compound, symmetry, case, method, remark, result, measured
Cs2Cd2OSe2, "C2/m, No. 12", -, LDA, -, average electron effective mass 0.20 m_e, -
Na2HOCl, "P21/m, No. 11", -, r2SCAN, -, static relative permittivity 6.2, -
KInS, Cmcm, -, HISS, -, cell volume per atom 29.4 Å³ per atom, -
Zr2TaIr, P42/mmc, -, HSE06, -, "near-Fermi-level density of states (DOS, window half-width ≈ 0.2 eV) 0.805 states/eV per atom", -
SrMgAuSi2, "I-4m2, No. 119", -, LDA, -, "near-Fermi-level density of states (DOS, window half-width ≈ 0.2 eV) 0.236 states/eV per atom", -
RuB2, Pmmn, -0.5% biaxial strain in the (100) plane, MACE-MPA-0 (machine-learned potential), -, total energy per atom referenced to zero strain 0.909 meV per atom; direction-averaged in-plane stress σip (positive for tension) -3.285 GPa, -
hcp Ag, "P63/mmc, No. 194", (11-20) in-plane biaxial strain of +2%, GFN1-xTB (tight binding), -, total energy per atom referenced to zero strain 6.952 meV per atom; direction-averaged in-plane stress σip (positive for tension) 2.909 GPa, -
TaCu2, P6/mmm, -, HSE06, -, lowest ω_opt(Γ) (< 0 if imaginary) 99.26 cm⁻¹, -
Ga8NP7, "P-4m2, No. 115", in the Al8NP7 lattice, HSE12, -, calculated lowest direct bandgap 1.712 eV, -
Ag3Pt5, "Amm2, No. 38", in the Ag3Au5 lattice, r2SCAN, -, lowest ω_opt(Γ) (< 0 if imaginary) 28.67 cm⁻¹, -
YInGa2N4, "I-4, No. 82", -, PET-OMat-S (machine-learned potential), -, incompressibility 134 GPa, -
CdMgPtSb, "F-43m, No. 216", -, r2SCAN, -, density 9.519 g/cm^3; average distance from each atom to its closest neighbor 2.951 angstrom; cell parameter a 6.815 angstrom; ⟨d⟩ from the Cd site to its 8 NNs 2.951 angstrom, -
RbGaGeBrCl5, P1, -, LDA, -, average electron effective mass 0.81 m_e, -
A15 Nb3Si, "Pm-3n, No. 223", +0.5% uniaxial strain parallel to [110], r2SCAN, -, cell volume per atom 16.6 Å³ per atom, unstrained Nb3Si (Pm-3m): volume = 18.79 Å³/atom (diffraction)
Zr4CN3, "Pm, No. 6", -, HSE06, -, calculated band gap Eg 0.00 eV, -
gamma′-TiCo3, -, -, MS-PBEl, doubtful, cell volume per atom 11.7 Å³ per atom, volume = 11.80 Å³/atom (diffraction)
Ti8Ni2AgPd, "I4/mmm, No. 139", -, r2SCAN+rVV10, -, cell volume per atom 15.4 Å³ per atom, -
Cs2GeP2, "Ibam, No. 72", -, HSE06, -, calculated lowest direct bandgap 2.400 eV, -
B2 CoGa, "Pm-3m, No. 221", (111) in-plane biaxial strain of +2%, GW (G₀W₀@PBEsol), -, calculated band gap Eg 0.00 eV, -
BaIr2Cu, R3m, -1.2% biaxial strain in the (0001) plane, PET-OMat-S (machine-learned potential), -, total energy per atom referenced to zero strain 6.898 meV per atom; direction-averaged in-plane stress σip (positive for tension) -3.975 GPa, -
V2Fe, "Fddd, No. 70", -, vdW-DF-cx, -, "near-Fermi-level density of states (DOS, window half-width ≈ 0.2 eV) 0.901 states/eV per atom", -
TiHfC2, "R-3m, No. 166", in the TiVC2 lattice, r2SCAN, without LO-TO splitting, ω_max(Γ) 858 cm⁻¹, -
Ti3Ru, "Immm, No. 71", in the Zr3Ru lattice, HSE06, -, lowest ω_opt(Γ) (< 0 if imaginary) 14.30 cm⁻¹, -
L12 ZrPt3, -, -, EAM (force field), -, cell volume per atom 17.5 Å³ per atom, volume = 15.88 Å³/atom (diffraction)
Rb3KH4, "Cmmm, No. 65", -, LDA, -, incompressibility 19 GPa, -
Li2SiF6, "P-31m, No. 162", -, SevenNet-0+D3(BJ) (machine-learned potential), without LO-TO splitting, ω_max(Γ) 645 cm⁻¹, -
Pd2CuAgSn8, "I4/mmm, No. 139", -, MACE-MPA-0 (machine-learned potential), -, polycrystalline transverse sound velocity 1.521 km/s; Debye characteristic temperature from elastic data 176.4 K, -
Zn4STe3, P3m1, -, PET-OMat-S (machine-learned potential), -, lowest ω_opt(Γ) (< 0 if imaginary) 32.47 cm⁻¹, -
TaRhGe, "F-43m, No. 216", -, GW (G₀W₀@HSE06), -, calculated band gap Eg 1.45 eV, -
Pt4Zn3Al, "I4/mmm, No. 139", -, HSE06, -, E_form -0.86 eV atom⁻¹, -
Cd5Se3Te2, "Imm2, No. 44", (010) in-plane biaxial strain of +1.6%, PET-OMAD-S+D3(BJ) (machine-learned potential), -, lowest ω_opt(Γ) (< 0 if imaginary) 26.53 cm⁻¹, -
rhombohedral perovskite LaAlO3, -, +1% uniaxial strain parallel to [11-20], r2SCAN, -, total energy per atom referenced to zero strain 0.811 meV per atom; uniaxial stress σ (positive in tension) 2.923 GPa, -